CoFe3 [Pm-3m], on the lattice of Fe3Pt
functional: LAK
magnetic moment per atom: 2.70 Bohr magnetons per atom
experiment: unstrained Fe0.75Co0.25 (alloy, Im-3m): saturation moment per atom = 2.45 μB (magnetization)

LiPbSi [P6_3/mmc]
functional: GGA-PBEsol
cell volume per atom: 20.7 Å3/atom

hexagonal diamond Si [P6_3/mmc], +3.6% biaxial strain in the (0001) plane
functional: SevenNet-0 (machine-learned potential)
minimum optical phonon frequency ω_min at the Γ point (imaginary modes negative): 134.2 cm-1

Br8FeZn3, isolated sheet
functional: HSE
magnetic moment per atom: 0.33 Bohr magnetons per atom

AlGa2N3 [Imm2]
functional: LAK
calculated band-gap energy: 3.38 eV
experiment: AlGa2N3 (alloy, P63mc): band gap = 4.09 eV (film, photoluminescence peak)

Ge3HfO9Ti2 [P4mm]
functional: r²SCAN
hole conductivity effective mass (directional harmonic mean): 0.741 m₀

Ba2O9SrTi3 [P4mm], +3% biaxial strain in the (100) plane
functional: HSE
calculated band-gap energy: 3.32 eV

ordered Sn0.5Ge0.5S [P4/mmm]
functional: GGA-PBEsol
ρ: 4.956 g/cc
mean distance to the closest neighbouring atom: 2.774 angstrom
unit cell dimension a: 3.928 angstrom
unit cell dimension c: 5.548 angstrom
average nearest-neighbor distance at the 6-coordinate S site: 2.776 angstrom

NiSi [Pmmn], +1.5% biaxial strain in the (001) plane
functional: GGA-PBEsol
N(E) within ~0.2 eV of E_F: 0.297 states/eV per atom
average Fermi velocity: 5.661 10⁵ m/s

AlRu [Pm-3m], on the lattice of NiAl
functional: GGA-PBEsol
Hill-averaged Poisson ratio: 0.300
polycrystalline longitudinal elastic wave velocity v_l: 7.963 km/s
polycrystalline transverse sound velocity: 4.257 km/s
Debye temperature derived from elastic moduli: 622.1 K
experiment: unstrained AlRu (Pm-3m): Poisson's ratio = 0.28 (polycrystal, experimental column of Table 8)

BaSnTi2O6 [Imm2]
functional: SevenNet-l3i5+D3(BJ) (machine-learned potential)
minimum optical phonon frequency ω_min at the Γ point (imaginary modes negative): 49.14 cm-1

Cs2La2OSb2 [Imm2]
functional: PBE+D3(BJ)
remark: doubtful: it includes the strain energy of another functional's geometry
formation energy from the elements: -1.02 eV atom⁻¹

Hf2O8TaTi [Pmm2]
functional: LDA
remark: doubtful: it includes the strain energy of another functional's geometry
formation energy from the elements: -3.49 eV atom⁻¹

AlB7N6P2 [Cm], at 1.5 GPa
functional: PBE+D3(BJ)
unit cell dimension a: 25.64 angstrom
lattice constant b: 2.719 angstrom
unit cell dimension c: 4.784 angstrom
ρ: 2.491 g/cc
mean distance to the closest neighbouring atom: 1.532 angstrom

beta-FeB [Pnma], -1.5% biaxial strain in the (001) plane
functional: GGA-PBEsol
N(E) within ~0.2 eV of E_F: 0.797 states/eV per atom
degree of spin polarisation around E_F: -73.27 %
highest spin moment of any atom: 1.220 μB
experiment: unstrained FeB (Pnma): ordered moment = 1.1 μB (for Fe, 4 K, magnetisation)

InO3Sc [R3c], -4.5% biaxial strain in the (0001) plane
functional: r²SCAN
cell volume per atom: 11.7 Å3/atom